Within MACE-MPA-0 (machine-learned potential), a (100)-oriented Al3In2P5 surface (C2, No. 5) (8.9 Å film) is found to have a surface energy of 0.94 J/m².
Within r2SCAN, a neutral H interstitial in CoPdGe4 (R-3m) (24-atom cell, from the pure elements) is found to have a formation energy of 0.91 eV.
Hf8C4N3 (C2/m, No. 12) was studied in HSE12, where its density of states within about 0.4 eV of the Fermi level equals 0.185 states/eV per atom.
Within HSE06, a Mg(Ti) center in TiSi2 (P3_212, No. 153) (1 in 9) is found to have a substitution energy of 2.94 eV.
Within r2SCAN, a V(S) (q = 0) center (site 2 of 2) in Zn3SSeTe (Pm, No. 6) (24-atom cell, from the pure elements) is found to have a formation energy of 4.01 eV.
Within SOGGA, the (11-20) surface of La2Pt2SbP (P3m1) (8.8 Å film) (remark: doubtful: it includes the strain energy of another functional's geometry) is found to have a surface energy of 1.18 J/m².
A Mn(Si) center in wurtz-stannite CdCu2SiS4 (1 in 4) was studied in optPBE-vdW (remark: doubtful: it includes the strain energy of another functional's geometry), where its substitution energy equals 0.76 eV.
Within HSE06, Ni3Co2RuTa2 (Amm2, No. 38) is found to have a magnetic moment of 0.28 μB per atom.
Within r²SCAN+D3(BJ), PtHf2S3Se3 (Cm, No. 8) is found to have a hole mass (harmonic mean over directions) of 0.422 m_e.
NbCsCl6 (R-3m, No. 166) was studied in r2SCAN, where its lattice constant a equals 6.924 Å and its lattice constant c equals 18.86 Å.
Within HSE03, the (100) surface of CdSnO3 (Pnma) (11.2 Å film) is found to have a calculated smallest direct gap of 2.266 eV. When bulk CdSnO3 (Pnma) is measured, the band gap is 3.0 eV (powder).
Gd substituting for Sc in thortveitite (Sc2Si2O7) (C2/m) (1 in 8) was studied in PBEsol, where its net spin moment of the cell equals 7 μB and its largest spin moment on one atom equals 6.846 μB.
a (001)-oriented V2Al2O7 surface (C2/c, No. 15) (14.5 Å film) was studied in HISS, where its ionization energy equals 7.33 eV.
Within r²SCAN+rVV10, an Al(i) (q = 0) center in Al4Pt2Co (R-3m, No. 166) (28-atom cell, from the pure elements) is found to have a formation energy of 1.38 eV.
a (001)-oriented MoYN3 surface (C2/c, No. 15) (11.5 Å film) was studied in r2SCAN, where its electron affinity equals 4.10 eV.
kermesite (Sb2OS2) was studied in r2SCAN, where its electron effective mass equals 0.43 electron masses.